Computed values

Crystal, Symmetry, Case, Method, Result, observed
K2Cu3Se3, "Cmc2_1, No. 36", -, r2SCAN+rVV10, magnetic moment per atom 0.0 μB per atom, -
Mg2GeO4 (magnesium orthogermanate), "Fd-3m, No. 227", temperature: 300, Boltzmann equation in the hybrid HSE06, "mean phonon thermal conductivity at room temperature from Boltzmann transport with the HSE06 hybrid functional 31.52 W m-1 K-1; smallest principal value of the HSE06 BTE lattice thermal conductivity tensor at room temperature 31.52 W m-1 K-1; κL,max/κL,min at room temperature (HSE06, BTE) 1.00; HSE06 mean relative line width of the phonon modes at room temperature from the Peierls-Boltzmann equation 0.87 %; HSE06 BTE fraction of phonon thermal conductivity arising from intermode tunneling at room temperature 2.20 %", -
Li2NdAgBi, "P4/nmm, No. 129", compare: mixture, PBEsol against the same mixture, energy above the competing phase assemblage at the GGA-PBEsol level 12 meV per atom, -
Si2As2Te5, "P-3m1, No. 164", -, r2SCAN+D4, V/N 26 A^3/atom, -
Ga4SnO8, "C2/m, No. 12", -, Boltzmann equation in r2SCAN, "proportion of κL due to wave-like phonon tunnelling at room temperature (Boltzmann equation, r2SCAN) 2.47 %; ratio of κL in the most conductive direction to that in the least conductive at room temperature (Boltzmann transport, r²SCAN) 2.34; 300 K lattice thermal conductivity (LTC) in the lowest-κ direction from r2SCAN Boltzmann transport calculations 8.68 W m-1 K-1; average phonon linewidth-to-frequency ratio at room temperature from the Boltzmann transport equation with r2SCAN 1.34 %; BTE-calculated mean phonon thermal conductivity κph at room temperature using the r²SCAN functional 13.79 W m-1 K-1", -
Tl2Si2O7, C2/m, -, r2SCAN, calculated band gap 1.6 eV, -
Cu2ZnGaSi2P3S3, P2, -, r2SCAN+rVV10, shear elastic modulus 49 GPa; tensile modulus 126 GPa, -
Zn4MoO5, "P4_2/mmc, No. 131", -, r2SCAN+U, shear elastic modulus 39 GPa; tensile modulus 108 GPa, -
AgB3O5, "Pna2_1, No. 33", -, r2SCAN, shear elastic modulus 38 GPa; tensile modulus 93 GPa, -
NaY4BiTe4, "R-3m, No. 166", -, "phonons alone in r2SCAN, at 300 K", electronic mean free path ℓ at room temperature calculated with r²SCAN 5.0 nm, -
MgSc2O4, Fd-3m, -, HSE06, calculated minimum direct band gap 5.73 eV, -
ordered YSe0.2S0.8, "I4/m, No. 87", -, r2SCAN, density 5.00 g/cm³; energy relative to competing phases 15 meV per atom; crystal binding energy relative to isolated atoms 5.70 eV per atom; DOS at the Fermi level 0.45 per eV per atom, -
zinc-blende boron monoarsenide, -, -, HSE06, calculated band gap 1.8 eV, "band gap 1.82 eV (cubic (zinc blende), single crystal, 300 K, UV-visible absorption)"
Au3ScO6, "P-1, No. 2", temperature: 300, Boltzmann equation in r2SCAN, "BTE-calculated mean phonon thermal conductivity κph at room temperature using the r²SCAN functional 10.33 W m-1 K-1; 300 K lattice thermal conductivity (LTC) in the lowest-κ direction from r2SCAN Boltzmann transport calculations 4.37 W m-1 K-1; ratio of κL in the most conductive direction to that in the least conductive at room temperature (Boltzmann transport, r²SCAN) 3.53; average phonon linewidth-to-frequency ratio at room temperature from the Boltzmann transport equation with r2SCAN 1.42 %; proportion of κL due to wave-like phonon tunnelling at room temperature (Boltzmann equation, r2SCAN) 2.21 %", -
La2YWO3N3, P21, -, "HSE06, on the structure from r2SCAN", ε∞ (HSE06) 5.77, -
LiMgB4, "P6/mmm, No. 191", -, r2SCAN, shear elastic modulus 96 GPa; tensile modulus 228 GPa, -